Computed values

Re₂CoZn (space group P4mm, tetragonal) by TPSS => density of states within about 0.2 eV of the Fermi level 0.735 states/eV per atom, mean Fermi velocity 2.865 10⁵ m/s, spin polarisation near the Fermi level 4.76 %, largest spin moment on one atom 1.031 μB
SnS₂ (space group Fd3̄m, cubic) by r²SCAN+D3(BJ) (remark: doubtful) => mean lattice thermal conductivity at 300 K 6.970 W/(m K), mean lattice thermal conductivity at 300 K with a single isotope of each element 7.099 W/(m K); vs experimental value: SnS2 (P-3m1): thermal conductivity = 3.45 W/(m K) (nanostructure, 16 nm, in the basal plane, 295 K, microfabricated thermoelectric measurement platform)
In6P5As (space group C222) by r2SCAN => lattice constant a 5.940 Å, lattice constant b 17.82 Å, lattice constant c 5.940 Å, density 4.853 g/cm³, mean distance to the nearest neighbour 2.565 Å
RbGaGeBr₆ (space group P312, trigonal) by r2SCAN => electron effective mass 0.94 electron masses
LaSc2NC2 (space group P-3m1), on the lattice of LaSc2NO2 by r2SCAN => calculated band gap 0.00 eV
Rb₂ZrCl₆ (space group R3̄, rhombohedral), (112̄0) plane strained biaxially by +2.4% by PET-MAD-S 1.6+D3(BJ) (machine-learned potential) => lowest optical phonon at the zone centre (negative if imaginary) 16.77 cm⁻¹
BaAgSn (space group P6̄m2, hexagonal) by RPA@r²SCAN (remark: doubtful: it includes the strain energy of another functional's geometry) => formation energy -0.53 eV per atom
zinc-blende MgSe (space group F4̄3m, cubic), (111) plane strained biaxially by +1.2% by r2SCAN => lattice constant a 5.977 Å, density 3.214 g/cm³, mean distance to the nearest neighbour 2.578 Å, shortest distance from Se to its first shell of neighbours 2.578 Å, longest distance from Se to its first shell of neighbours 2.591 Å, strain normal to the (111) plane -0.911 %; vs experimental value: unstrained MgSe (rock salt, Fm-3m): density = 4.2 g/cm³
Sr2GaBiO6 (space group C2/m) by r2SCAN (remark: doubtful) => hole mass (harmonic mean over directions) 1.707 m_e
HfTiAl₂ (space group P4/mmm, tetragonal) by PBEsol+SOC => density of states within about 0.2 eV of the Fermi level 0.839 states/eV per atom, mean Fermi velocity 3.943 10⁵ m/s
In4Ga2Sb5As (space group P3m1) by r²SCAN+rVV10 (remark: doubtful: it includes the strain energy of another functional's geometry) => formation energy -0.20 eV per atom
GaAlP₂ (space group R3̄m, rhombohedral), biaxially strained by +3% in the (0001) plane, cell otherwise fixed by r2SCAN (remark: without LO-TO splitting) => highest zone-center phonon 449 cm⁻¹
Mg2IrAl3 (space group R-3m) by vdW-DF3-opt2 => calculated band gap 0.00 eV
GaAlPSb (space group Pmc2₁, orthorhombic) by HISS+SOC => volume 24.1 Å³ per atom
SrZnSi₃ (space group I4mm, tetragonal) by PET-OMAD-S (machine-learned potential) => formation energy -0.24 eV per atom
Pt₂SeS (space group Fmmm, orthorhombic) by PET-OMAD-S (machine-learned potential) (remark: without LO-TO splitting) => highest zone-center phonon 396 cm⁻¹
BeMg₃Te₄ (space group I4̄2m, tetragonal) by LDA (remark: doubtful: it includes the strain energy of another functional's geometry) => formation energy -0.69 eV per atom
SnGeSi₄ (space group P3m1, trigonal) by r2SCAN (remark: without LO-TO splitting) => highest zone-center phonon 479 cm⁻¹
Cs₅AgI₄ (space group I4/mmm, tetragonal) by r2SCAN (remark: without LO-TO splitting) => highest zone-center phonon 71 cm⁻¹
La2YScO6 (space group P1) by PBEsol => transverse speed of sound in a polycrystal 3.024 km/s, elastic Debye temperature 406.5 K
hcp Ir by PBEsol => bulk modulus 388 GPa; vs experimental value: Ir (Fm-3m): bulk modulus = 355 GPa
Ba₂AuCu (space group P4/mmm, tetragonal) by PBEsol => formation energy -0.26 eV per atom
Ga₅Al₂P₃Sb₄ (space group R3m, rhombohedral), (0001) plane strained biaxially by -1.5% by HSE12s+SOC => energy relative to the unstrained cell 5.420 meV/atom, mean in-plane stress, positive in tension -2.357 GPa
Mn₂As₂O₇ (space group C2/m, monoclinic) by PET-OMat-S (machine-learned potential) (remark: not the ground state) => volume 13.3 Å³ per atom; vs experimental value: volume = 12.57 Å³/atom (295 K, diffraction)
Mg₂PtCu (space group Cmmm, orthorhombic), keeping the Mg₂PtPd lattice by WC => density of states within about 0.2 eV of the Fermi level 0.335 states/eV per atom
Ag₂CdSiTe₄ (space group I4̄2m, tetragonal) by r2SCAN => electron effective mass 0.09 electron masses
D022 VPt₃, (100) plane strained biaxially by +1% by r2SCAN => lattice constant c 7.983 Å, density 17.77 g/cm³, mean distance to the nearest neighbour 2.729 Å, shortest distance from Pt to its first shell of neighbours 2.729 Å, longest distance from Pt to its first shell of neighbours 2.798 Å, strain normal to the (100) plane -1.091 %; vs experimental value: unstrained VPt3 (I4/mmm): a = 3.839, c = 7.796 Å (diffraction)
VFe₂Rh (space group I4/mmm, tetragonal) by RPA@PBEsol (remark: doubtful: it includes the strain energy of another functional's geometry) => formation energy -0.08 eV per atom
AgCu2AsTe4 (space group I-42m) by HSE06 => formation energy -0.12 eV per atom
Lu₃SnC (space group Pm3̄m, cubic) by r2SCAN => phonon-limited resistivity at 300 K 29.5 μΩ cm
LaInO3 (space group P63/mmc), +1.2% biaxial strain in the (0001) plane by M06 => calculated smallest direct gap 4.251 eV
Sn₇S₃Se₄ (space group R3m, rhombohedral) by PBEsol => elastic constant C44 51.15 GPa, Poisson's ratio (Hill average) 0.273, longitudinal speed of sound in a polycrystal 4.110 km/s, transverse speed of sound in a polycrystal 2.297 km/s, elastic Debye temperature 259.9 K